silver copper nitride (Ag3Cu3N2) [#115], ε_[110] = -1.5%, uniaxial by PBE => m_e* 0.62 m_0
Sn2ZrTiO6 [P4mm] by WC (remark: doubtful) => m_e* 0.90 m_0
InCu7O4 [C2/m] by PBE+D4 => m_e* 0.16 m_0
cadmium tin oxide (CdSn2O3) [#12] by PBE => m_e* 0.42 m_0
theta-Al2O3 [#12], ε_[001] = +1%, uniaxial by PBEsol => m_e* 0.37 m_0
vacancy-ordered double perovskite Br6Rb2Sn, biaxially strained by -0.75% in the (001) plane by GLLB-SC => m_e* 0.40 m_0
α-Ga2O3, ε_[1-100] = +1.5%, uniaxial by LDA => m_e* 0.23 m_0 [observed: Ga2O3 (alpha (corundum, rhombohedral), R-3c): electron mass 0.316 m_e (film, along c, infrared ellipsometry)]
C2HfSi [#156] by PBE => m_e* 0.60 m_0
tetragonal P2Zn3, biaxially strained by -0.8% in the (001) plane by PBE => m_e* 0.15 m_0
HgAg6Cl8 [Fm-3m] by WC => m_e* 0.28 m_0
potassium tin selenide (K2Sn2Se5) [#15], at 4.5 gigapascals by mBJ+SOC => m_e* 0.48 m_0
3C-CSi, +1.2% shear, axes [001] and [110] by r2SCAN (remark: doubtful) => m_e* 0.29 m_0 [observed: unstrained CSi (zincblende, F-43m): electron mass 0.31 m_e]
indium gallium aluminum nitride (In2GaAl2N5) [#160] by PBEsol => m_e* 0.13 m_0
TlCl [Cmcm], -0.5% biaxial strain in the (100) plane by PBEsol => m_e* 0.28 m_0 [observed: unstrained TlCl (CsCl structure, Pm-3m): electron mass 0.56 m_e (polaron mass, R point)]
scandium niobium oxide (ScNbO4) [#4] by r2SCAN (remark: doubtful) => m_e* 2.69 m_0
lithium tantalum niobium oxide (Li2TaNbO6) [#12], ε_[100] = -2.4%, uniaxial by PBEsol (remark: doubtful) => m_e* 1.57 m_0